[HSE06 hybrid DFT] VMnIn₂ (F4̄3m): volume per atom = 21 Å3/atom
[DFT-LDA] VPt (P4/mmm), +3% biaxial strain in the (100) plane: volume per atom = 14 Å3/atom; vs experimental value: unstrained VPt (P4/mmm): volume 14.08 Å³/atom (diffraction)
[r2SCAN meta-GGA] Lu₃N₂ (R3̄m): volume per atom = 17 Å3/atom
[AFQMC] Ba₂SSe (P4/mmm): E_coh per atom = 4.745 eV atom⁻¹
[HSE06+D3(BJ)] AgHS (Aem2) (remark: doubtful: it relaxed to a cell whose proportions differ from the given one's by over 8%; without LO-TO splitting): top zone-centre optical mode = 2511 1/cm
[PET-MAD-S 1.6 (machine-learned potential)] FeB-type HfSi: volume per atom = 17 Å3/atom; vs experimental value: volume 16.97 Å³/atom (diffraction)
[r2SCAN meta-GGA] MgTlBiCl₆ (P312): ΔHf = -1.5 eV atom⁻¹
[optB88-vdW] SrPtAl₂Si (I4mm): theoretical bandgap energy = 0.0 eV
[rev-vdW-DF2] Pd₃In (R3̄m): electronic DOS in a window of about ±0.4 eV centered on the Fermi energy = 0.791 states/eV per atom
[DFT (PBEsol)] antiperovskite Ba₃SnO: incompressibility = 42 GPa
[rSCAN] BaAu₂Ga₂ (I4/mmm) (remark: doubtful: it includes the strain energy of another functional's geometry): ΔHf = -0.6 eV atom⁻¹
[r2SCAN+rVV10+SOC] Cu₄SSeTe₂ (P3m1), under biaxial strain of +3% in the (101̄0) plane: electronic DOS in a window of about ±0.2 eV centered on the Fermi energy = 0.731 states/eV per atom